vdW-DF-cx run on monoclinic NiO4Pt in P2/m, no. 10 finished: volume = 10.8 Å³ per atom
GGA-PBEsol run on tetragonal Hf3O8Sn in I-42m, no. 121, +2.4% biaxial strain in the (001) plane finished: static permittivity = 163.0 [expt.: unstrained Hf3O8Sn (alloy, Pbcn): static permittivity = 13 (dielectric measurement)]
GGA-PBEsol run on tetragonal Co2MgNb in P4/mmm, no. 123 (remark: without LO-TO splitting) finished: top optical phonon = 315 cm⁻¹
SOGGA run on rhombohedral Be4HgSSe4 in R3m, no. 160 finished: energy of formation = -0.59 eV per atom
r²SCAN run on monoclinic O5Os2 in C2/m, no. 12 finished: lowest optical phonon at the zone centre (negative if imaginary) = 141.1 cm⁻¹
PET-MAD-S 1.6 (machine-learned potential) run on monoclinic As2In2KORb in Cm, no. 8, +2.25% shear strain between [010] and [100] (remark: without LO-TO splitting) finished: top optical phonon = 583 cm⁻¹
r²SCAN run on cubic mercuric telluride in F-43m, no. 216 finished: volume = 35.5 Å³ per atom [expt.: volume = 34.01 Å³/atom (diffraction)]
DFT-LDA run on orthorhombic In5Zn in Cmmm, no. 65 finished: density of states within about 0.2 eV of the Fermi level = 0.453 states/eV per atom
r²SCAN run on rhombohedral ClF6K in R-3, no. 148 finished: lattice constant a = 7.402 Å, lattice constant c = 7.106 Å, density = 2.785 g/cm³, mean distance to the nearest neighbour = 1.931 Å, shortest distance from F to its first shell of neighbours = 1.796 Å, longest distance from F to its first shell of neighbours = 1.796 Å
rVV10 run on CS2 in Cmce finished: lowest optical phonon at the zone centre (negative if imaginary) = 40.17 cm⁻¹
SevenNet-l3i5 (machine-learned potential) run on tetragonal CNV2W2 in I-4m2, no. 119 (remark: without LO-TO splitting) finished: top optical phonon = 824 cm⁻¹
GGA-PBEsol run on trigonal SSe4Sn6Te in P3m1, no. 156 finished: lowest optical phonon at the zone centre (negative if imaginary) = 27.91 cm⁻¹
HSE run on tetragonal Al2F4V in I4/mmm, no. 139 finished: energy of formation = -2.44 eV per atom
r²SCAN run on SrPt2Hg3 in P6/mmm, +1.12% shear strain between [0001] and [11-20] finished: density of states within about 0.2 eV of the Fermi level = 0.381 states/eV per atom, energy relative to the unstrained cell = 0.311 meV/atom, shear stress = 0.376 GPa
SevenNet-l3i5 (machine-learned potential) run on tetragonal BaEu4La in P4/mmm, no. 123 finished: shear modulus (Hill average) = 5.14 GPa, Young's modulus (Hill average) = 13.60 GPa, elastic constant C11 = 20.61 GPa, elastic constant C12 = 5.14 GPa, elastic constant C13 = 11.75 GPa, elastic constant C33 = 18.66 GPa
r2SCAN+SOC run on Ta4WN5 in P-6m2 finished: energy of formation = -1.07 eV per atom